First-principles data

tetragonal LaNaO₆Ti₂ (P4/mmm) / GGA-PBEsol / formation enthalpy -3.17 eV/atom
1T-Se₂Ti / rev-vdW-DF2 / volume 21.9 Å³/atom; vs experiment: volume 21.60 Å³/atom (diffraction)
orthorhombic AsGa₂N (Pmn2₁) / GGA-PBEsol / volume 16.3 Å³/atom
Li2AgAuPd2O4 (Pmm2), 1 + 1 superlattice / DFT-LDA / hole conductivity effective mass (directional harmonic mean) 0.435 m_0
BiGeS₄Sb, isolated sheet, 2L, θ = 180°, S aligned over a deeper S atom / HSE03 (remark: doubtful: the step to a band edge, which was taken from another method's bands, may not hold here) / workfunction 6.52 eV
InTe, sheet / r²SCAN+D3(BJ) / ionization energy 5.73 eV
InGaS2, sheet, two layers, turned 180°, S over Ga / PBE+D3(BJ) (remark: doubtful) / electron affinity χ 4.34 eV
rhombohedral Mg₄S₂SeTe (R3m), periodic 1/1 multilayer / PBEsol+D3 / hole conductivity effective mass (directional harmonic mean) 0.455 m_0
Mg2TeSe (P4/mmm), 1 + 1 superlattice / PBE+D2 / volume 23.5 Å³/atom
monoclinic Si₂TiZr (P2₁/m) / PET-OMat-S (machine-learned potential) / volume 16.4 Å³/atom
cubic double perovskite MoO₆Sr₂Zn / GGA-PBEsol (remark: doubtful: it includes the strain energy of another functional's geometry) / formation enthalpy -2.42 eV/atom
Sb₂SeTe₂, isolated sheet, 2L, θ = 180°, Te atop Sb / HSE06@PBE / calculated band gap Eg 0.63 eV
TiSSe, sheet, two layers, parallel, Se over S / DFT-LDA (remark: doubtful) / workfunction 5.71 eV
orthorhombic HfRe₂V₂Zr (Imm2), periodic 1/1 multilayer / BLYP / formation enthalpy -0.42 eV/atom
MnFe2Co (Pmmm) / DFT-LDA / average DOS within approximately ±0.4 eV of the Fermi level 0.975 states/eV per atom / spin polarisation near the Fermi level 39.53 % / maximum site-projected spin moment 2.511 μB
cubic PtSiTi (F-43m) / DFT-LDA / static dielectric constant 23.0